{"compound": "orthorhombic PdNi", "space_group": "Pmmn, no. 59", "system": "spins antiparallel between neighbouring (110) planes", "method": "revPBE", "remark": "doubtful", "density of electronic states g(E) within roughly 0.4 eV on either side of the Fermi level [states/eV per atom]": 1.831}
{"compound": "MgZnSe2", "space_group": "P4/mmm", "method": "PBEsol", "mass density [g cm⁻³]": 5.334, "average distance from each atom to its closest neighbor [Å]": 2.679}
{"compound": "SnGeS3Se", "space_group": "P1", "method": "optB86b-vdW", "me* [m0]": 0.34}
{"compound": "TiWO5", "space_group": "Amm2", "system": "-1.2% biaxial strain in the (001) plane", "method": "PBEsol", "maximum distance from O to its first-shell neighbors [Å]": 2.025, "ε⊥ (normal to the (001) plane) [%]": 0.882}
{"compound": "trigonal La3AlO6", "space_group": "P3m1, no. 156", "method": "PBE", "mass density [g cm⁻³]": 5.995, "average distance from each atom to its closest neighbor [Å]": 2.257, "lattice parameter a [Å]": 3.815, "cell parameter along the c axis [Å]": 11.86, "mean Al-site bond distance (CN = 4) [Å]": 2.105}
{"compound": "trigonal nickel chloride (NiCl2)", "space_group": "P-3m1, no. 164", "method": "rev-vdW-DF2", "computed Eg [eV]": 0.81, "lab value": "NiCl2 (R-3m): band gap = 4.7 eV (single crystal, 100 K, photoconductivity)"}
{"compound": "trigonal NbWSe4", "space_group": "P-3m1, no. 164", "system": "biaxially strained by -2.4% in the (0001) plane", "method": "rev-vdW-DF2", "density of electronic states g(E) within roughly 0.4 eV on either side of the Fermi level [states/eV per atom]": 0.445, "strain energy [meV/atom]": 16.62, "mean in-plane stress σ∥ (positive = tensile) [GPa]": -5.272}
{"compound": "WTi3O8", "space_group": "Cm", "system": "-2.4% biaxial strain in the (001) plane", "method": "PBEsol", "remark": "doubtful: the cell's symmetry or starting geometry may have kept it from a lower structure", "mean atomic volume [Å^3/atom]": 11.2}
{"compound": "Al5GaN6", "space_group": "P3m1", "method": "HSE06", "computed Eg [eV]": 4.79}
{"compound": "monoclinic Ta2NbSbO10", "space_group": "Pm, no. 6", "system": "-1% [100] uniaxial strain", "method": "PET-OMAD-S (machine-learned potential)", "strain energy [meV/atom]": 2.284, "uniaxial stress σ (positive in tension) [GPa]": -5.370}
{"compound": "Pd2PSb2Br", "space_group": "P21", "method": "LAK", "computed Eg [eV]": 0.00}
{"compound": "InAl2As2P", "space_group": "P3m1", "method": "PET-OMAD-S (machine-learned potential)", "bulk modulus K [GPa]": 65}
{"compound": "LiCuO2", "space_group": "C2/m", "system": "at 2.5 GPa", "method": "PBE", "computed minimum direct band gap [eV]": 0.752}
{"compound": "rhombohedral Y2FeAl3", "space_group": "R-3m, no. 166", "method": "PBE", "magnetic moment [μB per atom]": 0.34}
{"compound": "tetragonal KTiO3", "space_group": "P4mm, no. 99", "method": "PBEsol", "mean atomic volume [Å^3/atom]": 14.7}
{"compound": "alpha-sodium disulfide", "space_group": "P-62m, no. 189", "system": "external pressure of 2 GPa", "method": "HSE06@PBE", "computed Eg [eV]": 1.83}